Simulation summary

AgZnInSe3 [C2221]
functional: DFT-HSE06
computed Eg (direct): 1.25 eV
computed electronic band gap Eg with SOC included: 1.17 eV

ThNI [P4/nmm]
functional: DFT-HSE06
computed Eg (direct): 3.76 eV

AgMg2InTe4 [I-42m]
functional: DFT-HSE06
computed Eg (direct): 2.05 eV
computed electronic band gap Eg with SOC included: 1.79 eV

K2TiTeO6 [R3]
functional: DFT-HSE06
computed Eg (direct): 4.22 eV
computed electronic band gap Eg with SOC included: 4.18 eV

CrV2O5 [C2/c]
functional: DFT-HSE06
computed Eg (direct): 2.44 eV
density: 4.83 g/cm^3
energy relative to competing phases: -3 meV/atom

YMoO3 [Pnma]
functional: r²SCANh
computed Eg (direct): 2.53 eV
density: 6.38 g/cm^3

Ba2InNbO6 [Fm-3m]
functional: DFT-r2SCAN
computed Eg (direct): 4.09 eV

Rb2Ti4O9 [C2/m]
functional: DFT-r2SCAN
computed Eg (direct): 3.63 eV

BaGa2As2 [P21/c]
functional: DFT-HSE06
computed Eg (direct): 1.83 eV
computed electronic band gap Eg with SOC included: 1.67 eV

Cu2ZnSnTe3Se [Cm]
functional: DFT-HSE06
computed Eg (direct): 0.57 eV
computed electronic band gap Eg with SOC included: 0.38 eV
density: 5.83 g/cm^3
energy relative to competing phases: 22 meV/atom

CaP3 [C2/m]
functional: DFT-HSE06
computed Eg (direct): 0.86 eV
density: 2.72 g/cm^3
energy relative to competing phases: 16 meV/atom

SrAlSiN3 [Cc]
functional: DFT-HSE06
computed Eg (direct): 4.73 eV

Zr3MoN6 [Cmc21]
functional: DFT-HSE06
computed Eg (direct): 2.76 eV
computed electronic band gap Eg with SOC included: 2.46 eV

kawazulite (Bi2Te2Se)
functional: DFT-HSE06
computed Eg (direct): 0.71 eV
lab value: band gap 0.3 eV (n-type)

ordered BeGe0.5Si0.5N2 [Pc]
functional: DFT-HSE06
computed Eg (direct): 6.09 eV
computed electronic band gap Eg with SOC included: 6.05 eV

La5C2Cl9 [P-1]
functional: DFT-HSE06
computed Eg (direct): 2.43 eV

Ce11O20 [P-1]
functional: DFT-HSE06
computed Eg (direct): 0.08 eV

4H-GaSe
functional: r²SCAN+D4
computed Eg (direct): 1.49 eV
lab value: GaSe (P63mc): band gap 3.0 eV (film, 2 layers, 77 K, scanning tunnelling spectroscopy)

BGO (Bi4Ge3O12)
functional: r²SCANh
computed Eg (direct): 5.00 eV
computed electronic band gap Eg with SOC included: 4.50 eV
density: 7.09 g/cm^3
energy relative to competing phases: -29 meV/atom
lab value: band gap 4.1 eV (eulytite, 298 K, approximate), density 7.1 g/cm³ (single crystal)

CuCdGaS3 [Cm]
functional: HSE06+D3
computed Eg (direct): 1.55 eV
computed electronic band gap Eg with SOC included: 1.55 eV
density: 4.70 g/cm^3
energy relative to competing phases: 28 meV/atom

Ho2SiBr2 [R-3m]
functional: DFT-HSE06
remark: 4f levels left out
computed Eg (direct): 0.82 eV

TlScS2 [R-3m]
functional: DFT-HSE06
computed Eg (direct): 2.61 eV

Tl4SiS4 [Cc]
functional: DFT-HSE06
computed Eg (direct): 2.68 eV
computed electronic band gap Eg with SOC included: 2.19 eV
lab value: Tl4SiS4 (phase not stated): band gap 2.2 eV

SrBiO3 [P21/c]
functional: DFT-HSE06
computed Eg (direct): 2.03 eV
computed electronic band gap Eg with SOC included: 1.07 eV